First-principles data

DFT (r2SCAN) run on TaBaO3 in Pm-3m, no. 221 finished: mean atomic volume = 13.7 Å³ per atom
PET-OMAD-S+D3(BJ) (machine-learned potential) run on ZrSi5N8 in Pm, no. 6 finished: mean atomic volume = 11.3 Å³ per atom
DFT-PBEsol run on Si2GeO6 in C2, no. 5, -3% equibiaxial strain in (001) finished: mean atomic volume = 12.4 Å³ per atom
PET-OMat-S (machine-learned potential) run on IrNi7Si8 in Cm, +3% biaxial strain in the (001) plane finished: mean atomic volume = 12.8 Å³ per atom
PET-OMat-S (machine-learned potential) run on Ga2Sc2Li in P4/mbm, no. 127, +2.4% equibiaxial strain in (100) finished: mean atomic volume = 19.9 Å³ per atom
DFT-PBEsol run on marcasite-type ruthenium diarsenide in Pnnm, no. 58, uniaxial strain ∥ [010]: +1.5% finished: mean atomic volume = 16.7 Å³ per atom; vs experiment: unstrained RuAs2 (Pnnm): volume = 16.61 Å³/atom (diffraction)
DFT (LDA) run on kagome iron germanide, AFM, alternating (0001) planes finished: mean atomic volume = 13.4 Å³ per atom; vs experiment: FeGe (P213): volume = 12.89 Å³/atom (diffraction)
DFT (r2SCAN) run on Al3LuO6 in R3, no. 146 finished: mean atomic volume = 9.5 Å³ per atom
PET-MAD-S 1.6+D3(BJ) (machine-learned potential) run on Ga6PAs3Sb2 in Pmm2, no. 25 finished: mean atomic volume = 23.9 Å³ per atom
DFT-PBEsol run on Ag5As in R32, no. 155, -1.6% equibiaxial strain in (0001) finished: mean atomic volume = 16.7 Å³ per atom
rev-vdW-DF2 run on hafnium ditelluride (HfTe2) in P-3m1, no. 164 finished: mean atomic volume = 30.9 Å³ per atom
PET-OMAD-S (machine-learned potential) run on GST (Ge2Sb2Te5) in P1, no. 1, P1-type order, 50% pairs of dissimilar atoms finished: mean atomic volume = 29.7 Å³ per atom